Computed values

PET-OMAD-S (machine-learned potential) predicts that Ca3MgS4 (Pm-3m) has a shear modulus (Hill average) of 42.25 GPa, a Young's modulus (Hill average) of 103.1 GPa, a highest zone-centre vibration of the computed cell of 279.7 cm⁻¹, an energy of mixing from CaS and MgS in the Fm-3m structure of 45.52 meV/atom, a Poisson's ratio (Hill average) of 0.220 and a longitudinal speed of sound in a polycrystal of 6.643 km/s. As measured, BeTe (F-43m) has a C11 of 89 GPa (film, Raman frequencies of folded acoustic phonons). GGA-PBEsol predicts that B3 beryllium telluride has a shear modulus (Hill average) of 40.71 GPa, a Young's modulus (Hill average) of 99.73 GPa, an elastic constant C11 of 100.0 GPa, an elastic constant C12 of 40.55 GPa, an elastic constant C44 of 50.23 GPa and a Poisson's ratio (Hill average) of 0.225.